Calculated properties

Compound	Space group	System	Method	Volume [Å³/atom]	experiment
Al4Ni2IrCu	Pmm2, #25	-	MACE-MPA-0 (machine-learned potential)	12.7	-
NiB	P21/m	-	r²SCAN+rVV10	7.8	NiB (Cmcm): volume 8.02 Å³/atom (diffraction)
Ba4N2HBr	R-3m, #166	-1.5% (0001) biaxial strain	PET-OMat-S (machine-learned potential)	26.9	-
indium arsenate	I4_1/a, #88	-	PBEsol	10.9	-